First-principles data

## trigonal BaSi2, +1.5% equibiaxial strain in (0001)
DFT-r2SCAN results
ρλ perpendicular to the c-axis: 25.05 10⁻¹⁶ Ω m²
c-axis resistivity–mean free path product: 34.68 10⁻¹⁶ Ω m²
strain-induced change in total energy: 4.626 meV per atom
mean in-plane stress (negative in compression): 1.880 GPa

## Hf2ZnGa (Fm-3m)
PET-MAD-S 1.6 (machine-learned potential) results
remark: without LO-TO splitting
maximum zone-center phonon frequency (no LO-TO splitting): 185 cm⁻¹

## HfCu5Al4 (P4/mmm)
optB88-vdW results
remark: doubtful: it includes the strain energy of another functional's geometry
ΔE_f: -0.2 eV atom⁻¹

## HfSe2IBr (C2)
MACE-MPA-0+D3(BJ) (machine-learned potential) results
compression modulus: 25 GPa

## hexagonal InGaO3 (P63/mmc), +1.5% shear strain between [0001] and [11-20]
HSE12 results
theoretical direct gap E_g,dir: 4.033 eV
observed: unstrained InGaO3 (β-Ga2O3 type, C2/m): band gap = 3.3 eV (approximate)

## Hg4Se3Te (Amm2)
Stillinger-Weber (force field) results
modulus of rigidity (Hill average): 17.22 GPa
Young's modulus E in the Hill approximation: 46.20 GPa
highest Γ-point phonon frequency of the simulation cell: 211.4 cm⁻¹
polycrystalline Poisson's ratio ν (Hill average): 0.342
polycrystalline longitudinal sound velocity: 2.953 km s⁻¹
polycrystalline transverse sound velocity: 1.447 km s⁻¹

## RbMgP3O6 (R3)
DFT-PBEsol results
compression modulus: 32 GPa

## HfNb3S6 (R-3)
DFT-PBEsol results
cell volume per atom: 20 Å³ per atom

## CsAt (Pm-3m)
DFT-PBEsol results
cell volume per atom: 49 Å³ per atom

## Cu2ZnCdV2O8 (C2/m)
DFT-r2SCAN results
minimum distance from Zn to its nearest neighbors: 2.105 Å
maximum first-shell Zn–neighbour separation r_max: 2.107 Å

## SrHg2As2 (R-3m)
optB88-vdW results
ΔE_f: -0.3 eV atom⁻¹

## HgO (R3m)
DFT-HSE06 results
cell volume per atom: 18 Å³ per atom
observed: HgO (Imm2): volume = 16.13 Å³/atom (diffraction)

## AlIn3Sb4 (P-43m)
SCAN+rVV10 results
energy of mixing ΔE_mix (reference states: InSb and AlSb, both in space group F-43m): 5.903 meV per atom

## SnSi3 (P-6m2), +1% [0001] uniaxial strain
DFT-r2SCAN results
lowest zone-center optical phonon frequency (negative if imaginary): 53.55 cm⁻¹
lattice thermal conductivity at 300 K, averaged over x, y and z: 43.95 W/m·K
κ_ph(300 K) perpendicular to the c axis: 53.37 W/m·K
lattice thermal conductivity parallel to c (300 K): 25.14 W/m·K
orientation-averaged phonon thermal conductivity at 300 K for isotopically pure material: 49.11 W/m·K

## Mo4Al3Pt (Fmm2)
DFT-PBEsol results
lowest zone-center optical phonon frequency (negative if imaginary): -38.70 cm⁻¹

## hexagonal GeSb4Te7, -0.75% [11-20] uniaxial strain
rVV10 results
remark: doubtful: the gap is so narrow that the bands may be crossed or inverted
theoretical bandgap: 0.1 eV
observed: GeSb4Te7 (amorphous): optical gap = 0.5 eV (film, optical transmission)

## ZrPt2Se3Te3 (P3m1)
rVV10 results
cell volume per atom: 26 Å³ per atom

## Ra2MgSeO6 (Fm-3m)
DFT-HSE06 results
theoretical bandgap: 2.5 eV

## MnIr2Ga (Fm-3m)
DFT-PBEsol results
lattice parameter along the a axis: 6.008 Å
volumetric mass density: 15.59 g cm⁻³
average nearest-neighbour interatomic distance: 2.602 Å
observed: a = 6.052 Å

## WMoO6 (R3m), at 2 GPa
MACE-MPA-0 (machine-learned potential) results
remark: without LO-TO splitting
maximum zone-center phonon frequency (no LO-TO splitting): 1028 cm⁻¹

## WRuIr2 (P4/mmm)
PET-OMat-S (machine-learned potential) results
second-order elastic constant C44: 249.6 GPa
polycrystalline Poisson's ratio ν (Hill average): 0.245
polycrystalline longitudinal sound velocity: 5.583 km s⁻¹
polycrystalline transverse sound velocity: 3.245 km s⁻¹
Debye temperature from elastic wave velocities: 438.4 K

## BaMgAl (I4/mmm), +2% uniaxial strain along [110], other dimensions held
r2SCAN+SOC results
theoretical bandgap: 0.0 eV

## Ir2CuZn4 (Cmmm), on the lattice of Ir2AuZn4
DFT-PBEsol results
resistivity ρ at 300 K: 7 μΩ·cm

## La2RhGa (P4/mmm)
DFT-PBEsol results
ΔE_f: -0.6 eV atom⁻¹

## AgCdSn (I4mm)
DFT-PBEsol results
remark: without LO-TO splitting
maximum zone-center phonon frequency (no LO-TO splitting): 118 cm⁻¹

## CrAu3 (Pm-3m)
PBEsol+SOC results
total magnetic moment per atom: 1.1 μ_B/atom

## AgCu2VSe4 (P-42m)
PET-OMAD-S (machine-learned potential) results
compression modulus: 32 GPa

## AlCoCuNi (Pmmm)
DFT-PBEsol results
density of electronic states g(E) within roughly 0.2 eV on either side of the Fermi level: 0.751 states/eV per atom
mean Fermi speed: 2.396 10⁵ m/s
spin polarization around the Fermi energy: -56.12 %
modulus of rigidity (Hill average): 70.40 GPa
Young's modulus E in the Hill approximation: 188.1 GPa
maximum local spin moment: 0.730 μ_B

## Hf2GeN4 (I-42d)
DFT-PBEsol results
electron band mass: 0.49 m_0

## Ti2Sn3S10 (P-3m1)
HISS results
theoretical bandgap: 1.6 eV

## TiNbMoAl (P4mm)
optB88-vdW results
density of electronic states g(E) within roughly 0.4 eV on either side of the Fermi level: 0.569 states/eV per atom

## PdNi2Al (P4/mmm), -1% [001] uniaxial strain
HISS results
cell volume per atom: 14 Å³ per atom